DFT results

DFT (PBEsol) gives LiZn₂ (P6/mmm, No. 191) (remark: without LO-TO splitting) a top zone-centre optical mode of 312 cm^-1. MACE-MPA-0 (machine-learned potential) predicts that Ba₂SnZrO₆ (P4/mmm, No. 123) (remark: without LO-TO splitting) has a top zone-centre optical mode of 687 cm^-1. DFT (PBE) predicts that cubic KTaO₃ (under biaxial strain of +1.6% in the (111) plane) (remark: without LO-TO splitting) has a top zone-centre optical mode of 492 cm^-1. In the lab, unstrained KTaO3 (Pm-3m) shows a highest zone-centre phonon of 546 cm⁻¹ (single crystal, 300 K, hyper-Raman scattering). PET-OMAD-S (machine-learned potential) predicts that InBSb₂ (P4̄m2, No. 115) (under biaxial strain of +2% in the (001) plane) (remark: without LO-TO splitting) has a top zone-centre optical mode of 477 cm^-1. DFT (PBE) predicts that B1 NaBr (remark: without LO-TO splitting) has a top zone-centre optical mode of 133 cm^-1. In experiments on NaBr (Fm-3m), the highest zone-centre phonon is 135 cm⁻¹ (film, far-infrared transmission). MACE-MPA-0 (machine-learned potential) predicts that NiAl₅ (R3̄c, No. 167) (remark: without LO-TO splitting) has a top zone-centre optical mode of 341 cm^-1. MACE-MPA-0 (machine-learned potential) predicts that TaSbS₅ (I4mm, No. 107) (remark: without LO-TO splitting) has a top zone-centre optical mode of 443 cm^-1. DFT (r2SCAN) gives α-Co (under biaxial strain of -0.8% in the (0001) plane) (remark: without LO-TO splitting) a top zone-centre optical mode of 121 cm^-1. GFN1-xTB (tight binding) gives TiSi₄C₅ (R3m, No. 160) (remark: without LO-TO splitting) a top zone-centre optical mode of 796 cm^-1. CHGNet 0.3.0 (machine-learned potential) predicts that CuSeO₄ (Cmcm, No. 63) (remark: without LO-TO splitting) has a top zone-centre optical mode of 696 cm^-1. SevenNet-0 (machine-learned potential) gives K₂SnCSiO₇ (P2₁/m, No. 11) (remark: without LO-TO splitting) a top zone-centre optical mode of 1658 cm^-1. DFT (PBE) predicts that an ultrathin sheet of TaPtS₄ (remark: without LO-TO splitting) has a top zone-centre optical mode of 327 cm^-1. PET-OMat-S (machine-learned potential) gives ordered In₀.₅Al₀.₅N (P3m1, No. 156) (+1% strain applied along the [0001] axis) (remark: without LO-TO splitting) a top zone-centre optical mode of 684 cm^-1. DFT (PBEsol) gives TiO2 (P3121) (remark: without LO-TO splitting) a top zone-centre optical mode of 975 cm^-1. In the lab, TiO2 (rutile, P42/mnm) shows a highest zone-centre phonon of 826 cm⁻¹ (B2g, highest Raman-active mode). SevenNet-l3i5 (machine-learned potential) gives VTaWC₃ (P3m1, No. 156) (remark: without LO-TO splitting) a top zone-centre optical mode of 670 cm^-1. PET-MAD-S 1.6 (machine-learned potential) gives SnYSbS4 (I-4m2) (remark: without LO-TO splitting) a top zone-centre optical mode of 263 cm^-1.